Within B3LYP, zirconium titanate in P21/m is found to have a theoretical Eg (direct) of 4.642 eV. Experimentally, ZrTiO4 (alloy, Pbcn) has a band gap of 3.65 eV (diffuse reflectance at room temperature).
Within revPBE, Cd5SSe2Te2 in R3m (at the lattice parameters of Hg5SSe2Te2) is found to have a theoretical Eg (direct) of 0.191 eV.
Within GGA-PBEsol, MgBa2TeO6 in Fm-3m is found to have a theoretical Eg (direct) of 1.648 eV.
Within GGA-PBEsol, CdMgSSe in P3m1 (+0.5% equibiaxial strain in (11-20)) is found to have a theoretical Eg (direct) of 1.241 eV.